Calculated properties

compound; space group; case; observed; functional; remark; result
Cs2FrI3F6; No. 12; -; -; GGA-PBEsol; -; electron effective mass 0.90 m0
ScClI2; C2/m; -; -; rVV10; -; compression modulus 14 GPa
AgBaO4; No. 2; -; -; TASK; -; theoretical bandgap 1.29 eV
NaCl-type scandium monosulfide; -; -; -; r²SCAN; -; density of states within about 0.4 eV of the Fermi energy 0.489 states/eV per atom
NaAlAsH; P63mc; -; -; evGW0@r²SCAN; -; theoretical Eg^dir 4.082 eV
chalcopyrite silver gallium sulfide; -; under uniaxial strain of +1.5% in the [001] direction, other dimensions fixed; "unstrained AgGaS2 (I-42d): electronic permittivity 5.7 (optical reflectivity); unstrained AgGaS2 (chalcopyrite, I-42d): refractive index 2.4"; N12; -; "wavenumber of the lowest-lying optical phonon at the Brillouin zone centre (negative if imaginary) 46.05 1/cm; mean clamped-ion dielectric constant 6.364; direction-averaged n(0) 2.523"
Sn3BaTe4; No. 65; -; -; r²SCAN; -; theoretical bandgap 0.52 eV
TlBr2I; No. 194; -; -; AM05; -; formation energy from the elements -0.54 eV atom⁻¹
Mo2AlRh; Pmm2; -; -; HSE; -; theoretical bandgap 0.00 eV
Al2W3Ti3C4; No. 164; -; -; HSE; -; average volume per atom 12.3 Å3/atom
wolframite-type ScNbO4; P2/c; -; -; HSE; -; formation energy from the elements -3.23 eV atom⁻¹
rocksalt lanthanum monosulfide; No. 225; -; -; r²SCAN; -; "density of states within about 0.4 eV of the Fermi energy 0.528 states/eV per atom; highest zone-center phonon frequency of the computed cell 258.0 1/cm"
CoNi2Pd; R-3m; -; -; r²SCAN; -; wavenumber of the lowest-lying optical phonon at the Brillouin zone centre (negative if imaginary) 77.82 1/cm
TiSnSiGeO7; No. 1; -; -; TASK; doubtful; electron effective mass 4.33 m0
KCd2BO3BrCl; R3; -; -; GGA-PBEsol; -; electron effective mass 0.48 m0
ordered CaCuAs0.5Sb0.5; No. 187; -; -; optB86b-vdW; -; theoretical bandgap 0.00 eV
B1 cadmium oxide; -; (001) plane strained biaxially by -1.6%; unstrained CdO (Fm-3m): band gap 0.84 eV (100 K, thermoreflectance); HSE; -; theoretical bandgap 0.83 eV
CaSrBaB2O6; No. 8; -; -; r²SCAN+D3(BJ); -; ε(0) 11.5
InNaS2; No. 160; -; -; r²SCAN; -; formation energy from the elements -1.08 eV atom⁻¹
Sr4LiB3N6; No. 229; -; volume 14.80 Å³/atom (diffraction); SevenNet-l3i5 (machine-learned potential); -; average volume per atom 15.0 Å3/atom
cobalt disilicide; No. 140; -; CoSi2 (Fm-3m): density 4.9 g/cm³ (300 K); r²SCAN; -; "unit-cell edge length a 5.434 angstrom; c-axis length 4.804 angstrom; ρ 5.389 g/cc; average nearest-neighbor distance ⟨dNN⟩ 2.372 angstrom"
AgNaSe; No. 67; -; -; MACE-MPA-0 (machine-learned potential); doubtful: it relaxed to a cell whose proportions differ from the given one's by over 8%; formation energy from the elements -0.61 eV atom⁻¹
B7N2P4As; R3m; -; -; HSE; doubtful; electron effective mass 0.39 m0
Si5C; No. 119; -; -; OFR2; -; density of states within about 0.2 eV of the Fermi energy 0.041 states/eV per atom
TlSe-type KInS2; I4/mcm; -; KInS2 (C2/c): volume 27.91 Å³/atom (diffraction); PET-OMAD-S (machine-learned potential); -; average volume per atom 24.8 Å3/atom
ordered Ga0.2In0.8As0.6P0.4; No. 160; -; -; r²SCAN; -; average volume per atom 26.3 Å3/atom
AuNa2RbO2; No. 58; -; -; MACE-MPA-0 (machine-learned potential); without LO-TO splitting; ω_max(Γ) 523 1/cm
ordered HgIn0.5Al0.5I2; No. 1; (001)-plane biaxial strain: +2.25%, cell clamped out of plane; -; HSE; without LO-TO splitting; ω_max(Γ) 337 1/cm
Ga3V; No. 139; -; -; SevenNet-0 (machine-learned potential); -; "C44 29.94 GPa; polycrystalline Poisson's ratio ν (Hill average) 0.421; vL (polycrystal) 4.407 km s⁻¹; isotropic aggregate VS 1.631 km s⁻¹; Debye temperature from elastic constants 223.9 K"
Ga6N3PAs2; No. 157; -; -; HSE; -; average volume per atom 16.3 Å3/atom
Ta2TiCN2; No. 156; -; -; LAK; -; "density of states within about 0.2 eV of the Fermi energy 0.430 states/eV per atom; spin polarization around the Fermi energy 14.97 %; largest local magnetic moment (spin contribution) 0.535 Bohr magnetons"
Sc4InAl3N8; R3m; -; -; HSE; -; theoretical bandgap 1.40 eV